SrCo₂B₂ (space group I4/mmm, #139) was studied in r2SCAN, where its calculated band gap equals 0.0 eV. In experiments on NiGa2O4 (alloy, Fd-3m), the band gap is 3.8 eV (film, spectroscopic ellipsometry). NiGa₂O₄ (space group R3m, #160) was studied in HSE06, where its calculated band gap equals 2.8 eV. Within HSE06, Ni₃Mn₂Ti(PO₄)₆ (space group P1, #1) is found to have a calculated band gap of 1.3 eV. In the lab, LuCu3S3 (trigonal, P-3) shows a band gap of 1.5 eV (thermal gap from conductivity). LuCu₃S₃ (space group R3̄, #148) was studied in HSE06, where its calculated band gap equals 2.5 eV. Y2Pd6P3 (space group P-62m) was studied in r2SCAN, where its calculated band gap equals 0.0 eV. LiYb₄AuO₈ (space group Cmmm, #65) was studied in HSE06, where its calculated band gap equals 3.8 eV. Within HSE06, Sm₂O₂Se (space group P3̄m1, #164) (remark: 4f levels left out) is found to have a calculated band gap of 3.1 eV. La₂RuIr₃ (space group P6₃/mmc, #194) was studied in r2SCAN, where its calculated band gap equals 0.0 eV. Within r2SCAN, Ti₄TaRu (space group C2/m, #12) is found to have a calculated band gap of 0.0 eV. In the lab, CdTe (F-43m) shows a band gap of 1.56 eV (bulk). CdTe (space group P63/m) was studied in HSE06, where its calculated band gap equals 1.7 eV. Within HSE06, ordered K₀.₂₅Li₀.₇₅US₃ (space group Im3̄, #204) is found to have a calculated band gap of 2.2 eV. Within r2SCAN, RaRuF₆ (space group R3̄m, #166) is found to have a calculated band gap of 0.6 eV. Within HSE06, K₂DyHoSe₄ (space group P2/m, #10) (remark: 4f levels left out) is found to have a calculated band gap of 2.7 eV. Within HSE06, KSi2BO6 (space group P212121) is found to have a calculated band gap of 7.3 eV. Within r2SCAN, LaNiSb (space group P6₃/mmc, #194) is found to have a calculated band gap of 0.0 eV. K₅AgBi₂ (space group R3̄m, #166) was studied in HSE06, where its calculated band gap equals 0.8 eV. Within HSE06, Ag₂RhV₂S₆ (space group P1̄, #2) is found to have a calculated band gap of 1.6 eV. Within HSE06, Ir2Pt (space group P-3m1) is found to have a calculated band gap of 0.0 eV. Within r2SCAN, La₃Mg₂Ag₃ (space group P6₃/mcm, #193) is found to have a calculated band gap of 0.0 eV. Within HSE06, C₁₂H₂₄Br₈Fe₃N₂₄ (space group P3̄, #147) is found to have a calculated band gap of 2.3 eV. Tl2CeAcS4 (space group P2/m) was studied in HSE06, where its calculated band gap equals 2.6 eV. LaFeO4 (space group I41/amd) was studied in HSE06, where its calculated band gap equals 1.7 eV. Hg3AsI3 (space group Pm) was studied in HSE06, where its calculated band gap equals 1.1 eV. Within r2SCAN, Pt₁₂ZnIn₃ (space group P4/mmm, #123) is found to have a calculated band gap of 0.0 eV. Sn₃TeS₂ (space group Immm, #71) was studied in HSE06, where its calculated band gap equals 0.0 eV. Within HSE06, C₁₈H₁₉N (space group C2, #5) is found to have a calculated band gap of 4.1 eV. Within HSE06, K₄GeBr₆ (space group P4/mnc, #128) is found to have a calculated band gap of 4.0 eV. Within r²SCAN+rVV10, Na₂CdGeS₄ (space group I4̄, #82) is found to have a calculated band gap of 2.8 eV. Within r2SCAN, Ni₅Ga (space group C2/m, #12) is found to have a calculated band gap of 0.0 eV. Within HSE06, Cr₂SiO₆ (space group Pnnm, #58) is found to have a calculated band gap of 0.7 eV. Within r2SCAN, La₆Pt₃Ge (space group P2₁/m, #11) is found to have a calculated band gap of 0.0 eV. Within r2SCAN, RbPbClF₂ (space group Cmcm, #63) is found to have a calculated band gap of 4.8 eV.